Simulation summary

PBE predicts that CuAgN2O4 (Cm) has a mean atomic volume of 16.3 Å³ per atom.
PBE+D3(BJ) gives CaSn2ZnO4 (I4mm, no. 107) (biaxially strained by +2% in the (001) plane, cell otherwise fixed) an average nearest-neighbour interatomic distance of 2.106 Å, a minimum first-shell coordination distance d_min of Zn of 2.014 Å and a longest Zn bond length in the first coordination shell of 2.014 Å.
LDA predicts that a sheet of SbNbC2 (+2.4% uniaxial strain in its plane, at right angles to a shortest lattice vector) has an average electron effective mass of 0.28 m_0.
r2SCAN gives cadmium telluride a mean atomic volume of 35.3 Å³ per atom. Measurements on it find a volume of 34.01 Å³/atom (diffraction).
PBE gives Hf2W2C3 (R-3m) (+1.5% uniaxial strain along [0001]) a mean atomic volume of 12.9 Å³ per atom.
MACE-MPA-0 (machine-learned potential) predicts that ordered AlTa0.5Nb0.5O4 (Immm, no. 71) (remark: without LO-TO splitting) has a highest optical phonon frequency at Γ of 793 1/cm.
PBE predicts that titanium nitride (-1.2% [111] uniaxial strain) (remark: without LO-TO splitting) has a highest optical phonon frequency at Γ of 516 1/cm.
PBE+D3(BJ) predicts that ordered W0.5Mo0.5SeTe (P3m1, no. 156) (biaxially strained by +2.25% in the (0001) plane, cell otherwise fixed) (remark: doubtful) has a static relative permittivity of 16.5.
PW91 gives GeSi4C (Imm2, no. 44) (+2% [001] uniaxial strain) a DOS near EF (about ±0.2 eV) of 0.055 states/eV per atom.
PBE+U gives Sr2CoB2O6 (P21/c) a largest on-site spin moment of 2.680 Bohr magnetons.
PBEsol predicts that rutile tin dioxide (biaxially strained by -1% in the (110) plane) has a mean atomic volume of 11.9 Å³ per atom. Measurements on unstrained SnO2 (P42/mnm) find a volume of 11.91 Å³/atom (diffraction).
rigid-ion Morse (force field) gives SnSi2O6 (C222, no. 21) a mean atomic volume of 16.8 Å³ per atom.
PBEsol predicts that Fe3Co2Ni (P-3m1) has a net magnetic moment μ of 2.04 Bohr magnetons per atom.
r2SCAN gives ordered Sc0.6In0.4N (I4/mmm, no. 139) an average electron effective mass of 0.35 m_0.
MACE-MPA-0 (machine-learned potential) gives NiAuSn8 (C222, no. 21) (-2.25% [010] uniaxial strain, lateral dimensions fixed) a strain energy of 3.398 meV atom⁻¹ and a uniaxial stress (tension positive) of -2.015 GPa.
SCAN gives In4Ga3Sb7 (R3m, no. 160) (R3m site ordering, fraction of unlike pairs = 29%) (remark: doubtful: it includes the strain energy of another functional's geometry) a formation energy per atom of -0.15 eV per atom.
rVV10 predicts that SnMgO2 (P4mm, no. 99) has an elastic stiffness coefficient c11 of 98.14 GPa, an elastic stiffness coefficient c12 of 75.20 GPa, an elastic stiffness coefficient c13 of 7.94 GPa, an elastic stiffness coefficient c33 of 17.54 GPa and an elastic stiffness coefficient c44 of -4.87 GPa.
MACE-MPA-0 (machine-learned potential) predicts that MgZnGeO4 (Imma) has a formation energy per atom of -2.03 eV per atom.
PBE gives rock-salt niobium nitride a lattice constant a of 4.410 Å, a theoretical density of 8.280 g/cm³ and an average nearest-neighbour interatomic distance of 2.205 Å. Measurements on it find a = 4.389 Å (rocksalt) and a density of 8.43 g/cm³ (B1 (NaCl)).
PBEsol predicts that ordered CuIn0.5Al0.5O2 (P-3m1, no. 164) (biaxially strained by -1.6% in the (0001) plane) has an εzz (z normal to the (0001) plane) of 0.794 %.
PBE+D4 predicts that LiZnC12 (P6/mmm, no. 191) (biaxially strained by +1.6% in the (11-20) plane) has a DOS near EF (about ±0.4 eV) of 0.134 states/eV per atom.
MEAM (force field) gives aluminum nitride (sheared by +3.38% between the [1-100] and [0001] axes) a strain energy of 2.544 meV atom⁻¹ and a τ_shear of 2.291 GPa.
SevenNet-l3i5 (machine-learned potential) gives PtNi3GeSi3 (Pm, no. 6) a Hill shear modulus of 47.80 GPa, a Young's modulus (Voigt–Reuss–Hill average) of 130.1 GPa, an isotropic Poisson ratio (VRH) of 0.361, a longitudinal sound velocity vl (polycrystalline) of 5.160 km s⁻¹, a transverse wave speed cT in a polycrystalline solid of 2.406 km s⁻¹ and a Debye temperature from elastic constants of 340.6 K.
PET-OMat-S (machine-learned potential) predicts that ordered Hf1.5Zr0.5N (Amm2, no. 38) has a Hill shear modulus of 96.73 GPa, a Young's modulus (Voigt–Reuss–Hill average) of 246.8 GPa, an isotropic Poisson ratio (VRH) of 0.276, a longitudinal sound velocity vl (polycrystalline) of 5.200 km s⁻¹, a transverse wave speed cT in a polycrystalline solid of 2.894 km s⁻¹ and a Debye temperature from elastic constants of 383.3 K.